Calculated properties

orthorhombic CsPbBr3, uniaxial [001] strain of +2% | DFT (PBEsol) | energy relative to the unstrained cell: 0.743 meV/atom | uniaxial stress, positive in tension: 0.325 GPa
Fe2OsB3 (space group R32) | DFT (PBEsol) | bulk modulus: 327 GPa
Fe7Ga (space group I4/mmm) | DFT (PBEsol) | lowest optical phonon at the zone centre (negative if imaginary): 152.8 cm⁻¹
CsCl-type RhIn, -1.5% isotropic strain within the (001) plane | hybrid DFT (HSE06) | calculated band gap: 0.0 eV
MoRu6 (space group C2/m), -2.4% isotropic strain within the (001) plane | SevenNet-l3i5 (machine-learned potential) | volume: 14 Å³ per atom
GeSi4C2 (space group R3m), +1% biaxial strain in the (0001) plane | rev-vdW-DF2 | density of states within about 0.4 eV of the Fermi level: 0.159 states/eV per atom
gamma''-NbNi3 (space group I4/mmm) | mTASK | density of states within about 0.2 eV of the Fermi level: 0.364 states/eV per atom | mean Fermi velocity: 4.568 10⁵ m/s
HfGeO4 (space group P21/c) | SCAN (remark: doubtful: it includes the strain energy of another functional's geometry) | formation energy: -2.8 eV per atom
Sn3Cl4Br2 (space group P-3m1) | SCAN+rVV10 | electron effective mass: 0.63 electron masses
SrIn (space group P63/mmc) | PET-OMAD-S (machine-learned potential) | elastic Debye temperature: 163.6 K
Ti5Ir4Al (space group P4/mmm) | DFT (PBEsol) | reflectance at 589 nm: 48.52 % | refractive index at 589 nm: 3.856 | extinction coefficient at 589 nm: 2.526 | refractive index at 193 nm: 1.296 | extinction coefficient at 193 nm: 2.484 | lowest optical phonon at the zone centre (negative if imaginary): 55.58 cm⁻¹
Cd3Sn2SSe4 (space group R3m) | DFT (r2SCAN) | electron effective mass: 0.59 electron masses
HfFe4Ag (space group F-43m) | PET-OMat-S (machine-learned potential) (remark: without LO-TO splitting) | highest zone-center phonon: 314 cm⁻¹
La2YBiTe2 (space group Imm2), +2.4% uniaxial deformation along [001], cell otherwise fixed | TM | density of states within about 0.2 eV of the Fermi level: 0.569 states/eV per atom
MgZn6Te7 (space group R3m), under biaxial strain of +2.25% in the (11-20) plane, other dimensions fixed | PET-OMat-S (machine-learned potential) | energy relative to the unstrained cell: 8.593 meV/atom | mean in-plane stress, positive in tension: 1.972 GPa
KTlInF7 (space group Amm2) | DFT (PBEsol) | calculated band gap: 2.7 eV
PbCd2ZnSe4 (space group Cm) | DFT (LDA) (remark: doubtful: it includes the strain energy of another functional's geometry) | formation energy: -0.4 eV per atom
Y2SeO6 (space group I-42m), -3% isotropic strain within the (110) plane | hybrid DFT (HSE06) | calculated band gap: 5.4 eV
LiTlO (space group Pmmn) | r2SCAN+D3(BJ) | formation energy: -1.3 eV per atom
Ag6HgGa (space group P4/mmm) | DFT (PBEsol) (remark: without LO-TO splitting) | highest zone-center phonon: 165 cm⁻¹
Cs2FeSe2 (space group Ibam) | PET-OMat-S (machine-learned potential) (remark: without LO-TO splitting) | highest zone-center phonon: 214 cm⁻¹
MgZn3O4 (space group Cm) | HSE06@PBE | calculated band gap: 3.1 eV; vs experiment: MgZn3O4 (alloy, P63mc): band gap = 3.83 eV (film, optical absorption)
orthorhombic ZnGeN2, uniaxial [100] strain of +1.5% | DFT (r2SCAN) | longest distance from N to its first shell of neighbours: 2.055 Å | mean transverse strain: -0.366 %
2H-ScCuO2 (space group P63/mmc), [11-20]–[1-100] shear strain: +4.5% | HSE06+BSE | refractive index at 589 nm with excitons: 2.501
WRh2Al (space group P4/mmm), under biaxial strain of +2% in the (100) plane, other dimensions fixed | PET-OMat-S (machine-learned potential) | energy relative to the unstrained cell: 19.14 meV/atom | mean in-plane stress, positive in tension: 10.22 GPa
Mg2Cd2ZnS5 (space group Imm2) | vdW-DF-cx | volume: 23 Å³ per atom
AlAgMo2O8 (space group P-3m1), lattice fixed to that of ScAgMo2O8 | r2SCAN+rVV10 (remark: doubtful) | hole mass (harmonic mean over directions): 6.908 m_e
Y2Pt4InGa (space group P-3m1) | DFT (r2SCAN) | volume: 19 Å³ per atom
Pt3Ni5Ge3Si5 (space group Cm), at a pressure of 9 GPa | hybrid DFT (HSE06) | calculated band gap: 0.0 eV
Cs4HgP2 (space group R-3m) | PET-OMAD-S (machine-learned potential) | shear modulus (Hill average): 6.22 GPa | Young's modulus (Hill average): 16.36 GPa | elastic constant C11: 23.27 GPa | elastic constant C12: 10.33 GPa | elastic constant C13: 8.09 GPa | elastic constant C33: 35.15 GPa
ZrSiC2 (space group P63mc) | DFT (LDA) (remark: doubtful: it includes the strain energy of another functional's geometry) | formation energy: 0.0 eV per atom
Sr5Ag (space group P4/mmm) | hybrid DFT (HSE06) | density of states within about 0.2 eV of the Fermi level: 0.925 states/eV per atom | shear modulus (Hill average): 5.18 GPa | Young's modulus (Hill average): 13.79 GPa | elastic constant C11: 28.99 GPa | elastic constant C12: 3.48 GPa | elastic constant C13: 10.28 GPa